DFT results

- Sn2HfSiS2Se6 in Cm: rVV10 atomic volume 25 Å³/atom
- Sb2BiPTe2Se4 in Cm: rVV10 atomic volume 30 Å³/atom
- AgCdGaSe₃ in Cm: DFT (LDA) atomic volume 25 Å³/atom
- AsCl2Br in P1: r²SCAN+D3(BJ) atomic volume 32 Å³/atom
- ZrVAg in P4/nmm, 5 GPa: PET-OMat-S (machine-learned potential) atomic volume 17 Å³/atom
- AgCuAl₂Se₄ in I4̄, 4 GPa: PBE0-1/3 atomic volume 22 Å³/atom
- Ca₄GeSe₅ in I4: HISS+SOC atomic volume 26 Å³/atom
- Pd₃Zn in Pm3̄m: DFT (LDA) atomic volume 14 Å³/atom
- BaMgAu₂Si₂ in P3̄m1: DFT-PBEsol atomic volume 21 Å³/atom
- ScRu₂RhB₂ in Cmmm: DFT-PBEsol atomic volume 12 Å³/atom
- NbNi₂ in C2/m: PET-OMat-S (machine-learned potential) atomic volume 13 Å³/atom
- PtCu₅ in P4/mmm: SG4 atomic volume 12 Å³/atom
- Ga₂AlB₂Sb₅ in R3m: DFT-HSE06 atomic volume 24 Å³/atom
- cubic sodium metatantalate: SCAN+rVV10 atomic volume 12 Å³/atom; vs experiment: volume 12.15 Å³/atom (diffraction)
- Ge₂SeTe in Pmm2: SCAN atomic volume 25 Å³/atom
- Fe₂As₂O₇ in C2/m: DFT-HSE06 (remark: doubtful: it relaxed to a cell whose proportions differ from the given one's by over 8%) atomic volume 12 Å³/atom
- InAl₄P₃As₂ in Imm2: GFN1-xTB (tight binding) atomic volume 22 Å³/atom
- FeB-type hafnium monosilicide in Pnma: DFT-r2SCAN atomic volume 17 Å³/atom; vs experiment: volume 16.97 Å³/atom (diffraction)
- ScMnAsO in P4/nmm, biaxially strained by +0.5% in the (001) plane: r²SCAN+rVV10 atomic volume 15 Å³/atom
- Ge6SiC in R3m, +1% uniaxial strain along [0001]: DFT (LDA) atomic volume 19 Å³/atom
- Sr₂CaSbBr₂Cl in P4/mmm: DFT-r2SCAN atomic volume 35 Å³/atom
- Cs2K3NaH4F2 in C2, +1% biaxial strain in the (001) plane: PET-OMAD-S (machine-learned potential) atomic volume 23 Å³/atom
- In₃GaSe₄ in Cmcm: SevenNet-0 (machine-learned potential) atomic volume 28 Å³/atom
- Al₂BAs₃ in Imm2: HSE03 atomic volume 20 Å³/atom
- Sc₃Pt₂Mg in P4/mmm: DFT-r2SCAN atomic volume 19 Å³/atom
- Y₃ScAg₆ in Amm2: DFT-PBEsol atomic volume 21 Å³/atom
- tetragonal scheelite BiVO4 in I41/a: r²SCAN+rVV10 atomic volume 13 Å³/atom; vs experiment: BiVO4 (Pbcn): volume 13.44 Å³/atom (diffraction)
- Sn₂Pt₂S₆TeSe in Cm: PET-OMat-S+D3(BJ) (machine-learned potential) (remark: doubtful: it relaxed to a cell whose proportions differ from the given one's by over 8%) atomic volume 21 Å³/atom
- WPd₂ in Immm, biaxially strained by +1% in the (001) plane: DFT-r2SCAN atomic volume 15 Å³/atom
- ZrTiP₂O in C2/m: r²SCAN+D3(BJ) atomic volume 17 Å³/atom
- MgBe₃Se₄ in P4̄3m: DFT-r2SCAN atomic volume 19 Å³/atom
- Sr₂Mg₂CdAgSn₄ in C222: DFT-HSE06 atomic volume 27 Å³/atom